Computed values

Cd3CoSe3S (space group Amm2) | optB88-vdW | largest spin moment on one atom: 2.444 μB
GdSc2InO6 (space group P-3m1) | DFT-PBE | largest spin moment on one atom: 6.724 μB
silicon(IV) oxide (space group C2), N substituting for O (NO) (site 3 of 8), 6.25% N doping | DFT-PBE (remark: doubtful) | largest spin moment on one atom: 0.543 μB
VSnSe4 (space group P2/m), sheet, 2 layers | PBE+D3(BJ) (remark: doubtful) | largest spin moment on one atom: 1.012 μB
olivine-type lithium manganese arsenate | DFT-PBE (remark: not the ground state) | largest spin moment on one atom: 4.137 μB
KCuBi2O6 (space group R32) | DFT-r2SCAN | largest spin moment on one atom: 0.247 μB
Ga8Te2Se3S3 (space group P3m1), Ge substituting for Ga (site 2 of 8), 1 in 24 | PBEsol0 | largest spin moment on one atom: 0.112 μB
Li2CoCl4 (space group Cmmm) | DFT-r2SCAN | largest spin moment on one atom: 2.601 μB; vs experiment: ordered moment 2.1 μB (for Co, 1.5 K, zero-field neutron powder diffraction)